Calculated properties

- Cu2InGaTe2Se2 (Fmm2): SevenNet-l3i5 (machine-learned potential) formation enthalpy -0.36 eV atom⁻¹
- tetragonal ordered Hf₀.₅Zr₀.₅RhAs (P4̄m2): HSE06 computed lowest direct bandgap 1.542 eV
- rhombohedral Ga₂GeS (R3̄m): LDA formation enthalpy -0.21 eV atom⁻¹
- hexagonal ZrPdSn (P6₃mc): HSE06 volume 20.0 Å3/atom; vs experimental value: ZrPdSn (F-43m): volume = 21.05 Å³/atom (diffraction)
- orthorhombic La₂CuSi (Pmm2), on the lattice of La2CuAl: mBEEF computed band gap E_g 0.00 eV
- tetragonal Ba₄Hf₃SnO₁₂ (P4/mmm): HSE06 computed band gap E_g 4.42 eV
- tetragonal TiNbMoZn (P4mm), -1% uniaxial strain along [001]: PET-OMat-S (machine-learned potential) frequency of the lowest Γ-point optical mode (negative values denote imaginary frequencies) 133.4 cm-1
- monoclinic Zn₃STe₂ (Cc): LDA (remark: doubtful: it includes the strain energy of another functional's geometry) formation enthalpy -0.56 eV atom⁻¹
- rhombohedral SrZnO₂ (R3̄m): PBEsol B_0 65 GPa
- TiTaMoAl (Pmmm): PBEsol (remark: doubtful: it relaxed to a cell whose proportions differ from the given one's by over 8%) formation enthalpy -0.19 eV atom⁻¹
- GePbSi2C3Sn (Cm): PBEsol+D3(BJ) (remark: doubtful: it includes the strain energy of another functional's geometry) formation enthalpy 0.60 eV atom⁻¹
- tetragonal CrRh₄ (I4/m), +1% uniaxial strain along [100]: WC net magnetic moment μ 0.30 Bohr magnetons per atom
- cubic TaRuFeZn (F4̄3m): PBEsol density of states within about 0.2 eV of the Fermi energy 0.962 states/eV per atom, Fermi-surface average of v_F 2.528 10⁵ m/s, spin polarization near E_F -60.20 %, G_VRH 92.95 GPa, Young's modulus (Voigt–Reuss–Hill average) 246.3 GPa, C11 317.1 GPa
- monoclinic ordered Sn₀.₇₅Ge₀.₂₅Se (Cm), at 0.5 GPa: PBEsol longest center-to-vertex distance in the Se coordination polyhedron 3.049 angstrom, change in cell volume -2.805 %
- trigonal TiSi₂O₆ (P3̄1m): LDA formation enthalpy -3.21 eV atom⁻¹
- tetragonal TaNO (I4₁md): optB88-vdW volume 13.3 Å3/atom; vs experimental value: TaNO (P21/c): volume = 10.76 Å³/atom (diffraction)
- monoclinic In₂AlP₂As (Cm), at 0.5 GPa: r2SCAN computed lowest direct bandgap 1.344 eV
- rhombohedral Ti₂Pt₂GeC (R3m): PBEsol (remark: without LO-TO splitting) highest-frequency Γ mode without LO–TO splitting 349 cm-1
- antiperovskite Sr₃SnO: HSE06 computed lowest direct bandgap 0.182 eV
- Zr4TeSe3 (I4mm): LDA formation enthalpy -1.22 eV atom⁻¹
- cubic PbZn₃S₄ (P4̄3m): PBEsol formation enthalpy -0.58 eV atom⁻¹
- monoclinic AgIn₂Ga (Cm): PET-OMAD-S (machine-learned potential) frequency of the lowest Γ-point optical mode (negative values denote imaginary frequencies) 43.76 cm-1
- tetragonal GaGe₂Sb (I4̄2d): SevenNet-l3i5 (machine-learned potential) (remark: without LO-TO splitting) highest-frequency Γ mode without LO–TO splitting 198 cm-1
- trigonal SrCdCu₂As₂ (P3̄m1): PET-OMat-S (machine-learned potential) C44 14.76 GPa, isotropic Poisson ratio (VRH) 0.349, isotropic aggregate V_P 3.809 km s⁻¹, transverse acoustic velocity v_T in polycrystalline form 1.836 km s⁻¹, θ_D^el 226.0 K